GaInZnS$_{4}$ (I$\bar{4}$); r2SCAN+rVV10; heat of formation: -0.9 eV atom⁻¹
V$_{5}$Se$_{4}$ (I4/m), non-spin-polarized; DFT (r2SCAN); heat of formation: -0.7 eV atom⁻¹
CuV$_{2}$ (Immm), non-spin-polarized; DFT (r2SCAN); heat of formation: 0.2 eV atom⁻¹
BiYSrSe$_{4}$ (P2/m); r2SCAN+rVV10; heat of formation: -1.6 eV atom⁻¹
SnCsSe$_{3}$ (P$\bar{1}$); DFT (r2SCAN); heat of formation: -0.8 eV atom⁻¹
Hf$_{5}$BN$_{4}$ (I4/m); r2SCAN+rVV10; heat of formation: -1.8 eV atom⁻¹
V$_{2}$Si (I4/mcm); DFT (r2SCAN); heat of formation: -0.5 eV atom⁻¹
Fe$_{10}$Sr$_{10}$O$_{27}$ (Pmm2); DFT (r2SCAN); heat of formation: -2.3 eV atom⁻¹
Bi2InO6 (P321); r2SCAN+rVV10; heat of formation: -1.3 eV atom⁻¹
pyrochlore Sn$_{2}$La$_{2}$O$_{7}$; HSEsol; heat of formation: -2.7 eV atom⁻¹ [experimental value: formation enthalpy -3091 kJ/mol (drop solution calorimetry with the oxides' enthalpies)]
HgInGaS4 (I-4); r2SCAN+rVV10; heat of formation: -0.6 eV atom⁻¹
Rh$_{2}$Ru$_{3}$ (P2$_{1}$/m); DFT (r2SCAN); heat of formation: 0.1 eV atom⁻¹